Simulation summary

We ran r2SCAN+rVV10 on Au₂O₄Pd (space group #71) and found that its net moment is 0.00 μB/atom.

When Co₂Mn₃O₈ (space group #160) is calculated with r2SCAN+U, the largest atomic moment is 2.63 μB and the magnetisation is 0.25 T.

We ran HSE06 on potassium hexahydridoaluminate (space group #14) and found that its calculated band gap is 4.04 eV.

When Hf₃Ni₄Sb₄ (space group #38) is calculated with r2SCAN+rVV10, the density is 9.72 g/cm³ and the cohesive energy is 5.29 eV/atom.

We ran r²SCAN on LiLuN₄Si₂ (space group #82) and found that its volume is 10.8 Å³/atom.

When beta-N₂SZr₂ is calculated with HSE06, the energy of formation is -1.89 eV/atom.

When Eu3Ga8 (Immm) is measured, the volume is 22.66 Å³/atom (diffraction). We ran r²SCAN on Eu₃Ga₈ (space group #71) and found that its volume is 21.9 Å³/atom.

When C₆CdCu₂K₂N₆ (space group #12) is calculated with r²SCAN, the energy of formation is 0.09 eV/atom.